{"formula": "TlInF₄", "sg": "No. 15", "xc": "HSE06", "theoretical lowest direct bandgap [eV]": 4.00, "bandgap calculated with spin–orbit coupling (SOC) [eV]": 3.95}
{"formula": "PbGaF₇", "sg": "No. 4", "xc": "HSE06", "theoretical lowest direct bandgap [eV]": 3.51}
{"formula": "ordered Ba₀.₇₅Sr₂.₂₅BiIBr₂", "sg": "No. 12", "xc": "HSE06", "theoretical lowest direct bandgap [eV]": 1.83, "bandgap calculated with spin–orbit coupling (SOC) [eV]": 1.35, "density [g/cm^3]": 4.47, "formation energy ΔEcp relative to the most competing phases [meV per atom]": 35}
{"formula": "InGaTe₃", "sg": "No. 9", "xc": "HSE06", "theoretical lowest direct bandgap [eV]": 1.50, "bandgap calculated with spin–orbit coupling (SOC) [eV]": 1.30, "density [g/cm^3]": 5.40, "formation energy ΔEcp relative to the most competing phases [meV per atom]": 2}
{"formula": "Cs3(CO3)Cl", "sg": "R-3c", "xc": "HSE06", "theoretical lowest direct bandgap [eV]": 5.11}
{"formula": "ordered In₀.₂₅Al₀.₇₅N", "sg": "No. 215", "xc": "HSE06", "theoretical lowest direct bandgap [eV]": 3.78, "bandgap calculated with spin–orbit coupling (SOC) [eV]": 3.75}
{"formula": "Ca2Mg7NiTe9", "sg": "R3m", "xc": "HSE06", "theoretical lowest direct bandgap [eV]": 1.25}
{"formula": "CuVO₃", "sg": "No. 161", "xc": "r2SCANh", "theoretical lowest direct bandgap [eV]": 1.38, "density [g/cm^3]": 5.45, "formation energy ΔEcp relative to the most competing phases [meV per atom]": 111}
{"formula": "CdBe₃Se₄", "sg": "No. 121", "xc": "HSE06", "theoretical lowest direct bandgap [eV]": 3.54}
{"formula": "U₃Ni₃Sb₄", "sg": "No. 220", "xc": "HSE06", "theoretical lowest direct bandgap [eV]": 1.18, "expt.": "band gap = 0.27 eV (Y3Au3Sb4 type, polycrystal, thermal gap from exp(Eg/2kT) fit above about 230 K, resistivity and Hall effect)"}
{"formula": "SrCaCuScO₃S", "sg": "No. 129", "xc": "HSE06", "theoretical lowest direct bandgap [eV]": 2.94, "bandgap calculated with spin–orbit coupling (SOC) [eV]": 2.93}
{"formula": "copper niobate", "sg": "No. 23", "xc": "r2SCAN+U", "theoretical lowest direct bandgap [eV]": 2.07}
{"formula": "Ag₅CrF₈", "sg": "No. 14", "xc": "HSE06", "theoretical lowest direct bandgap [eV]": 2.42}
{"formula": "ordered TiOs₂Sn₀.₅Ge₀.₅", "sg": "No. 123", "xc": "HSE06", "theoretical lowest direct bandgap [eV]": 0.63, "bandgap calculated with spin–orbit coupling (SOC) [eV]": 0.60}
{"formula": "Sr₄GeTe₂", "sg": "No. 122", "xc": "HSE06", "theoretical lowest direct bandgap [eV]": 1.61, "bandgap calculated with spin–orbit coupling (SOC) [eV]": 1.47}
{"formula": "strontium orthogermanate", "sg": "No. 62", "xc": "HSE06", "theoretical lowest direct bandgap [eV]": 5.55}
{"formula": "jeppeite (potassium hexatitanate)", "xc": "HSE06", "theoretical lowest direct bandgap [eV]": 4.57, "expt.": "band gap = 3.5 eV (powder)"}
{"formula": "Mg5Zn2AlSbTe7", "sg": "Pmm2", "xc": "HSE06", "theoretical lowest direct bandgap [eV]": 2.51}
{"formula": "half-Heusler ZrPtSn", "xc": "HSE06", "theoretical lowest direct bandgap [eV]": 2.17, "bandgap calculated with spin–orbit coupling (SOC) [eV]": 1.19}
{"formula": "KNaLiBiO4", "sg": "P2/c", "xc": "HSE06", "theoretical lowest direct bandgap [eV]": 2.96, "bandgap calculated with spin–orbit coupling (SOC) [eV]": 2.89}
{"formula": "HgZn2Te3", "sg": "Imm2", "xc": "HSE06", "theoretical lowest direct bandgap [eV]": 1.38, "bandgap calculated with spin–orbit coupling (SOC) [eV]": 1.10}
{"formula": "Li₆MgTe₄", "sg": "No. 227", "xc": "HSE06", "theoretical lowest direct bandgap [eV]": 3.29}
{"formula": "β-indium monoselenide", "sg": "No. 194", "xc": "r²SCAN", "theoretical lowest direct bandgap [eV]": 0.95, "expt.": "band gap = 1.34 eV (single crystal, 17 K, optical absorption edge)"}
{"formula": "CsGaAlAsTe₂", "sg": "No. 17", "xc": "HSE06+D3", "theoretical lowest direct bandgap [eV]": 1.75, "bandgap calculated with spin–orbit coupling (SOC) [eV]": 1.56, "density [g/cm^3]": 5.17, "formation energy ΔEcp relative to the most competing phases [meV per atom]": 55}
{"formula": "ordered Mg₀.₂₅Hg₀.₂₅Cd₀.₅S", "sg": "No. 121", "xc": "HSEsol", "theoretical lowest direct bandgap [eV]": 2.12, "bandgap calculated with spin–orbit coupling (SOC) [eV]": 2.11, "density [g/cm^3]": 4.98, "formation energy ΔEcp relative to the most competing phases [meV per atom]": 18}
{"formula": "Bi2Mo3O12", "sg": "P21/c", "xc": "HSE06", "theoretical lowest direct bandgap [eV]": 3.71, "bandgap calculated with spin–orbit coupling (SOC) [eV]": 3.46, "expt.": "band gap = 2.88 eV"}
{"formula": "CuInSiS₄", "sg": "No. 82", "xc": "HSE06", "theoretical lowest direct bandgap [eV]": 2.80, "bandgap calculated with spin–orbit coupling (SOC) [eV]": 2.72}
{"formula": "Bi₃Al₅O₁₂", "sg": "No. 230", "xc": "HSE06", "theoretical lowest direct bandgap [eV]": 4.62, "density [g/cm^3]": 6.89, "formation energy ΔEcp relative to the most competing phases [meV per atom]": 70}
{"formula": "rhombohedral antimony telluride", "sg": "No. 166", "xc": "HSE06", "theoretical lowest direct bandgap [eV]": 0.43, "bandgap calculated with spin–orbit coupling (SOC) [eV]": 0.00, "expt.": "band gap = 0.3 eV (tetradymite, 298 K)"}
{"formula": "BaLaHOF2", "sg": "P21/m", "xc": "HSE06", "theoretical lowest direct bandgap [eV]": 5.49, "bandgap calculated with spin–orbit coupling (SOC) [eV]": 5.28}
{"formula": "Na₄GeTe₄", "sg": "No. 114", "xc": "HSE06", "theoretical lowest direct bandgap [eV]": 1.28, "bandgap calculated with spin–orbit coupling (SOC) [eV]": 1.20}
{"formula": "vanadium monosulfide", "sg": "No. 194", "xc": "HSE06", "theoretical lowest direct bandgap [eV]": 2.76}